First-principles data

A V_O⁰ center (site 1 of 6) in CuMg2TeO6 (space group P1, No. 1) (30-atom host supercell) was studied in HSE06 (remark: doubtful), where its theoretical largest spacing between adjacent energy levels near the Fermi level equals 2.349 eV.
Within PET-MAD-S 1.6 (machine-learned potential), delta′-niobium mononitride is found to have an atomic volume of 10.9 Å³/atom. When it is measured, the volume is 10.55 Å³/atom (diffraction).
Within optB88-vdW, a Mo_Al center in chalcopyrite copper aluminum telluride (1 out of 8) (remark: doubtful: it includes the strain energy of another functional's geometry) is found to have a substitution energy E_sub of 3.42 eV.
Within rev-vdW-DF2, BiSnTe3 (space group P-31m, No. 162) is found to have an atomic volume of 35.9 Å³/atom.